DFT results

| formula | symmetry | system | observed | theory | remark | result |
|---|---|---|---|---|---|---|
| rhombohedral Sc3GaO6 | R3 | - | - | GGA-PBEsol | - | median ħω of optical transitions 7.881 eV |
| hexagonal Ni8AgIn3 | P-6m2 | - | - | HLE17 | doubtful: the average over energy may be far from the value at the Fermi level itself, and can even change the other way | density of states within about 0.4 eV of the Fermi energy 0.720 states/eV per atom |
| tetragonal Mo3Al4 | I4/mmm | - | - | PBEsol+DMFT | - | largest persistent d-electron local moment in the paramagnet 0.356 μB; largest instantaneous d-shell moment m_inst 1.801 μB; QP mass enhancement 1.172 |
| monoclinic TaVPd10 | C2/m | - | - | PET-OMat-S (machine-learned potential) | - | mean atomic volume 15.2 Å^3/atom |
| hexagonal ZrW2 | P6_3/mmc | - | - | SevenNet-0 (machine-learned potential) | - | elastic constant C44 37.15 GPa; Hill-averaged Poisson ratio 0.406; speed of sound (longitudinal, polycrystalline) 4.468 km s⁻¹; polycrystalline shear wave velocity 1.773 km s⁻¹; θD^el 224.7 K |
| orthorhombic Cd3Hg2Se4Te | Imm2 | - | - | TM | - | mean atomic volume 29.8 Å^3/atom |
| monoclinic K3Tl3H4F2 | C2 | - | - | LDA | - | calculated bandgap 0.00 eV |
| monoclinic Sn5CdSe6 | C2/m | on the lattice of Sn5GeSe6 | - | r²SCAN | - | calculated minimum direct band gap 0.237 eV |
| tetragonal Sc3HfAg4 | P4/mmm | - | - | GGA-PBEsol | without LO-TO splitting | ω_max(Γ) 216 1/cm |
| β-cristobalite SiO2 | I-42d | - | SiO2 (P42/mnm): optical gap = 8.75 eV (single crystal, 290 K, optical absorption threshold) | GGA-PBEsol | - | calculated minimum direct band gap 5.834 eV |
| tetragonal Mo2FeB2 | P4/mbm | +1.6% biaxial strain in the (110) plane | - | mBEEF | - | R(589 nm) 57.19 %; refractive index at 589 nm 3.485; 589 nm extinction coefficient 3.528; refractive index at 193 nm 1.794; 193 nm extinction coefficient 2.584 |
| tetragonal SrFeHgGa2 | P4/mmm | - | - | SevenNet-0 (machine-learned potential) | not the ground state | elastic constant C44 6.52 GPa; Hill-averaged Poisson ratio 0.354 |
| rhombohedral HgS | R3m | - | HgS (F-43m): volume = 25.05 Å³/atom (diffraction) | AM05 | - | mean atomic volume 25.7 Å^3/atom |
| cubic Ba2ZnWO6 | Fm-3m | - | - | PBE0@PBE | - | calculated bandgap 5.51 eV |
| trigonal Pb3Sn3SSe5 | P3m1 | - | - | HSE06 | - | heat of formation -0.49 eV atom⁻¹ |
| tetragonal Co4Ni3Ga | I4/mmm | +1% biaxial strain in the (001) plane | - | PET-OMat-S (machine-learned potential) | - | mean atomic volume 11.3 Å^3/atom |
| trigonal HfZr2Ge2 | P3m1 | - | - | r²SCAN | - | ρ 7.483 g/cm³; mean nearest-neighbor separation 2.641 Å; a 3.765 Å; lattice parameter c 18.30 Å; avg. NN distance at the Ge site (6 neighbors) 2.664 Å |
| orthorhombic Bi3Sb2Se | Immm | - | - | r²SCAN | - | B0 57 GPa |
| Nb2NiBi | P21/m | -0.5% biaxial strain in the (010) plane | - | HSEsol+SOC | - | density of states within about 0.2 eV of the Fermi energy 0.499 states/eV per atom; total energy per atom referenced to zero strain 0.327 meV/atom; ⟨σ∥⟩ (tension positive) -0.668 GPa |
| cubic TiMnPtAl | F-43m | - | - | r²SCAN | - | hole effective mass (harmonic mean over directions) 0.468 m₀ |
| Cd3Zn4SSe6 | Cm | +1.5% uniaxial strain along [010], other dimensions held | - | BEEF-vdW | - | calculated bandgap 0.92 eV |
| hcp Cd | - | - | volume = 21.59 Å³/atom (diffraction) | WC | doubtful: the k-mesh, or the interpolation on it, may be too coarse | mean atomic volume 21.0 Å^3/atom |
| monoclinic Cd3Mg3S4Se2 | C2/m | - | - | PBEsol+D3 | - | heat of formation -1.12 eV atom⁻¹ |
| tetragonal BeAg2SnSe4 | I-42m | -1% biaxial strain in the (001) plane | - | SCAN+rVV10 | doubtful: the gap is so narrow that the bands may be crossed or inverted | calculated bandgap 0.08 eV |